Calculated properties

Crystal & Space group & Case & Functional & Remark & Result & lab value \\
\hline
BiRuO$_{3}$ & No. 161 & +1.2% strain applied along the [0001] axis & r2SCAN & - & a 5.733 Å; c-axis length 12.88 Å; calculated density 9.729 g/cm^3; ⟨d$_{NN}$⟩ 2.116 Å; shortest O–neighbor distance in the first coordination shell 2.053 Å; maximum distance from O to its first-shell neighbors 2.067 Å & - \\
Na$_{3}$Y$_{3}$Se$_{5}$S & No. 8 & P = 2 GPa & r2SCAN & - & a 7.032 Å; lattice parameter b 12.18 Å; c-axis length 7.133 Å; calculated density 4.389 g/cm^3; ⟨d$_{NN}$⟩ 2.831 Å; shortest Na–neighbor distance in the first coordination shell 2.926 Å & - \\
WNb$_{2}$SnS$_{8}$ & No. 12 & - & PET-OMAD-S (machine-learned potential) & - & bulk modulus B 46 GPa & - \\
ZnO & No. 136 & - & HSE06@PBE & - & calculated minimum direct energy gap 2.564 eV & ZnO (P63mc): band gap 3.4 eV \\
K3HI2 & P4/mmm & - & PBE+D3 & - & ΔH$_{f}$ -1.1 eV/atom & - \\
BaSrZr$_{2}$O$_{6}$ & No. 123 & - & r2SCAN & - & electron effective mass m* 0.51 m₀ & - \\
PdNi$_{3}$ & No. 123 & - & PET-OMat-S (machine-learned potential) & - & volume 12 Å³/atom & - \\
MgZn$_{5}$O$_{6}$ & No. 115 & +1.5% strain applied along the [100] axis & PBE & - & E$_{strain}$ 1.014 meV atom⁻¹; longitudinal stress in uniaxial tension (+) or compression (−) 1.831 GPa & - \\
CsNaPb$_{2}$F$_{6}$ & No. 146 & - & SevenNet-0 (machine-learned potential) & - & wavenumber of the lowest-lying optical phonon at the Brillouin zone centre (negative if imaginary) 44.55 cm⁻¹ & - \\
La$_{2}$YLuO$_{6}$ & No. 156 & uniaxial [11$\bar{2}$0] strain of +1.5%, laterally clamped & PBE & doubtful & electron effective mass m* 1.69 m₀ & - \\
Ti$_{3}$SeS$_{2}$ & No. 8 & -1.6% strain applied along the [100] axis & GFN1-xTB (tight binding) & - & DOS within ~0.2 eV of E$_{F}$ 1.971 states/eV per atom & - \\
TiMo$_{2}$NbS$_{8}$ & No. 156 & - & PBE+D3(BJ) & - & a 3.222 Å; c-axis length 23.80 Å; calculated density 4.574 g/cm^3; ⟨d$_{NN}$⟩ 2.420 Å; shortest S–neighbor distance in the first coordination shell 2.401 Å; maximum distance from S to its first-shell neighbors 2.451 Å & - \\
GaAlSb$_{2}$ & No. 156 & - & WC & - & direction-averaged hole mass m$_{h}$ (harmonic mean) 0.077 m₀ & - \\
Cu$_{2}$ZnSnS$_{4}$ & No. 121 & +1.6% strain applied along the [001] axis & LAK & - & calculated minimum direct energy gap 0.622 eV & - \\
Cd$_{2}$SSe & No. 115 & -3% equibiaxial strain in (001) & vdW-DF-cx & - & wavenumber of the lowest-lying optical phonon at the Brillouin zone centre (negative if imaginary) 33.64 cm⁻¹ & - \\
W$_{2}$MoGe$_{3}$Si$_{3}$ & No. 8 & -0.75% equibiaxial strain in (001) & PBE & - & a 12.23 Å; lattice parameter b 4.613 Å; c-axis length 4.665 Å; calculated density 9.838 g/cm^3; ⟨d$_{NN}$⟩ 2.615 Å; shortest Si–neighbor distance in the first coordination shell 2.563 Å & - \\
MgPb$_{2}$S$_{2}$Se & No. 71 & - & revPBE & - & ΔH$_{f}$ -0.7 eV/atom & - \\
SbNbCSn & No. 156 & P = 0.5 GPa & PBE & doubtful & DOS within ~0.2 eV of E$_{F}$ 0.714 states/eV per atom & - \\
CoGa2O4 & Fd-3m & - & rSCAN & - & magnetic moment 0.0 μ_B/atom & - \\
Ge3ZrHf2O9 & P4/mmm & - & MACE-MPA-0 (machine-learned potential) & - & ΔH$_{f}$ -2.2 eV/atom & - \\
Ge$_{9}$Si & No. 160 & - & GFN1-xTB (tight binding) & - & bulk modulus B 69 GPa & - \\
ScGa$_{2}$AlO$_{6}$ & No. 146 & (0001) biaxial strain, ε$_{∥}$ = +3%, ε$_{⊥}$ = 0 & HSEsol & - & calculated minimum direct energy gap 4.616 eV & - \\
TaMo$_{3}$S$_{8}$ & No. 44 & uniaxial [001] strain of +1%, laterally clamped & vdW-DF & doubtful & DOS within ~0.4 eV of E$_{F}$ 0.239 states/eV per atom & - \\
HfSnO4 & Pnc2 & - & PBE & - & calculated density 8.061 g/cm^3; ⟨d$_{NN}$⟩ 2.050 Å; a 5.270 Å; lattice parameter b 4.888 Å; c-axis length 5.777 Å; ⟨d$_{NN}$⟩ (Sn site, 7-fold coordination) 2.275 Å & - \\
AgBF$_{4}$ & No. 63 & - & PBEsol+U & doubtful & direction-averaged hole mass m$_{h}$ (harmonic mean) 4.707 m₀ & - \\
IrNiSi$_{2}$ & No. 31 & -1.5% equibiaxial strain in (001) & PBEsol & - & volume 13 Å³/atom & - \\
PbMgSeTe & No. 156 & P = 4.5 GPa & WC & doubtful & electron effective mass m* 0.43 m₀ & - \\
Cd$_{3}$Hg$_{2}$S$_{4}$Se & No. 160 & - & revPBE+D3(BJ) & - & Hill shear modulus 12.38 GPa; E$_{Hill}$ 34.63 GPa; single-crystal elastic constant C11 79.14 GPa; single-crystal elastic constant C12 48.46 GPa; single-crystal elastic constant C13 43.02 GPa & - \\
HfTaSe$_{2}$Te$_{2}$ & - & nanosheet, uniaxial strain ε$_{xx}$ = +4%, x ∥ shortest lattice vector & PBE & doubtful & work function φ 4.4 eV & - \\
Cu & Fm-3m & - & PBEsol & - & DOS within ~0.2 eV of E$_{F}$ 0.296 states/eV per atom; mean Fermi speed 10.99 10⁵ m/s & - \\
CaCdCl$_{4}$ & No. 10 & - & LDA & - & calculated band gap 3.5 eV & - \\
GaAlNP & No. 156 & - & PET-OMat-S (machine-learned potential) & - & wavenumber of the lowest-lying optical phonon at the Brillouin zone centre (negative if imaginary) 110.1 cm⁻¹ & - \\